Calculated properties

When α-LiIO₃ (+1% [0001] uniaxial strain) is calculated with PBEsol (remark: without LO-TO splitting), the highest Γ-point phonon frequency is 778 1/cm. In the lab, unstrained LiIO3 (P63) shows a highest zone-centre phonon of 848 cm⁻¹ (single crystal, E1 polar mode, Raman).
When Ta8Pt [I4/mmm] is calculated with EAM (force field), the modulus of rigidity (Hill average) is 63.59 GPa, the modulus of elasticity (Hill average) is 171.7 GPa, the C11 is 249.4 GPa, the C12 is 163.2 GPa, the C13 is 161.1 GPa and the C33 is 249.0 GPa.
We ran r2SCAN on B3 N1 P2 [P3m1] and found that its C13 is 59.03 GPa, its C33 is 545.7 GPa, its C44 is 165.2 GPa, its isotropic Poisson ratio (VRH) is 0.193, its HV (empirical estimate) is 23.26 GPa and its polycrystalline longitudinal sound velocity is 11.50 km s⁻¹.
We ran LDA on Ge1 Pt1 Ti1 [P4/nmm] ((001) in-plane biaxial strain of +2.25%, no out-of-plane cell relaxation) and found that its N(E) within ~0.2 eV of EF is 0.366 states/eV per atom.
When Ba2MgWO6 [P4/mmm] (P4/mmm order with 67% unlike pairs) is calculated with PBEsol, the cell volume per atom is 13 Å³ per atom. In the lab, Ba2MgWO6 (Fm-3m) shows a volume of 13.32 Å³/atom (diffraction).
We ran r2SCAN on Ba1 O3 Si1 [R3̄m] (-0.75% biaxial strain parallel to (0001)) and found that its cell volume per atom is 12 Å³ per atom.
We ran PBEsol on Co2Cu3Al4 [Pmmm] and found that its cell volume per atom is 15 Å³ per atom.
We ran r2SCAN+D3(BJ)-ATM on C₈H₄Cl₂O₂ [C2/c] and found that its theoretical electronic band gap is 3.7 eV.
When MgCdO2 [P4/nmm] is calculated with SOGGA, the lowest ω_opt(Γ) (< 0 if imaginary) is 80.44 1/cm.
We ran LDA on Re5Ni [P4/mmm] (on the lattice of Mn5Ni) and found that its N(E) within ~0.2 eV of EF is 0.696 states/eV per atom.
When C10H6Cl2CuI4N2 [P-1] is calculated with r2SCAN+D3(BJ) (remark: doubtful: the cells may be in different spin or electronic states, so their differences needn't come from the stated change), the theoretical electronic band gap is 1.3 eV.
When As1 B1 Ga1 N1 [Pmm2] is calculated with HSE06 (remark: doubtful: it includes the strain energy of another functional's geometry), the E_form is 0.0 eV per atom.
When Ti3NiS6 [R-3] is calculated with rSCAN, the N(E) within ~0.2 eV of EF is 0.345 states/eV per atom.
When 1T-TiS₂ [P3̄m1] is calculated with r2SCAN+D3(BJ), the bulk modulus B0 is 44 GPa. Experiment gives TiS2 (P-3m1) a bulk modulus of 45.9 GPa (by x-ray diffraction under pressure).
When Ge4 S1 Sn1 Te4 [R3̄m] is calculated with PET-OMAD-S (machine-learned potential) (remark: without LO-TO splitting), the highest Γ-point phonon frequency is 201 1/cm.
We ran PBEsol on orthorhombic BeSiN₂ (-2.4% [010] uniaxial strain) and found that its maximum first-shell N–neighbour separation r_max is 1.775 Å and its ⟨ε⊥⟩ is 0.413 %.